Simulation summary

defect chalcopyrite In2HgTe4, structure relaxed with r2SCAN+rVV10 by HISS => calculated electronic band gap 1.57 eV; vs experiment: band gap = 0.86 eV
pyrochlore yttrium dititanate (Fd-3m), at the r2SCAN geometry by HSE06 with spin-orbit coupling => calculated electronic band gap 4.50 eV